Calculations on In6GaP7 in R3 with PBEsol yield a calculated minimum direct energy gap of 0.699 eV.
Calculations on orthorhombic scandium(III) selenide (Sc2Se3) in Immm with HSE03+SOC yield a calculated minimum direct energy gap of 1.059 eV. Experiment gives Sc2Se3 (Fddd) a band gap of 2.13 eV.
With r2SCAN, we obtain for tetragonal zinc ferrite (ZnFe2O4) in I41/amd a calculated minimum direct energy gap of 0.782 eV. When ZnFe2O4 (spinel, Fd-3m) is measured, the smallest direct gap is 2.3 eV (optical).
With TASK, we obtain for CaZnSiGeN4 in I-4 (+2% biaxial strain in the (001) plane, other dimensions held) a calculated minimum direct energy gap of 3.442 eV.
With GW (G₀W₀@HSE06), we obtain for Ba3GeO5 in P-43m a calculated minimum direct energy gap of 4.397 eV.
Calculations on triclinic CH3N3O2Se in P-1 (under 8 GPa) with rVV10 yield a calculated minimum direct energy gap of 3.052 eV.
With DD-RSH-CAM, we obtain for monoclinic C20H12N4S4 in C2/c a calculated minimum direct energy gap of 2.533 eV.
Calculations on cubic boron nitride (BN) in F-43m with v2-sregTM yield a calculated minimum direct energy gap of 9.269 eV. As measured, BN (hexagonal (h-BN), P63/mmc) has a smallest direct gap of 6.4 eV (film, 300 K, photocurrent spectroscopy).
With HSE06+D3(BJ), we obtain for Si2H2Cl4 in P21/c a calculated minimum direct energy gap of 5.785 eV.
Calculations on tetragonal tin dioxide (SnO2) in I4/m (under +3.38% shear between [100] and [001]) with HSE06@PBE yield a calculated minimum direct energy gap of 3.749 eV. When unstrained SnO2 (tetragonal, P42/mnm) is measured, the band gap is 3.6 eV.
With HSE06, we obtain for orthorhombic B4N3P in Amm2 a calculated minimum direct energy gap of 1.434 eV.
Calculations on BiNbO4 in Cmc21 (-0.75% biaxial strain in the (001) plane) with r²SCAN+rVV10 yield a calculated minimum direct energy gap of 3.205 eV. Experimentally, BiNbO4 (P-1) has an optical gap of 3.36 eV (at an unstated temperature, by diffuse reflectance, on a polycrystal).
With HSE06+D3, we obtain for trigonal Al2Ca2Te5 in P-3m1 a calculated minimum direct energy gap of 1.070 eV.
Calculations on stannite Cu2ZnSiTe4 in I-42m (+3% biaxial strain in the (110) plane, other dimensions held) with evGW0@r²SCAN yield a calculated minimum direct energy gap of 0.654 eV. When unstrained Cu2ZnSiTe4 (stannite, I-42m) is measured, the band gap is 1.47 eV (300 K, direct).
Calculations on GaBP2 in P3m1 (+0.8% biaxial strain in the (11-20) plane) with r2SCAN yield a calculated minimum direct energy gap of 0.741 eV.
Calculations on triclinic C6H5IN2 in P-1 (under 4 GPa) with rVV10 yield a calculated minimum direct energy gap of 1.139 eV.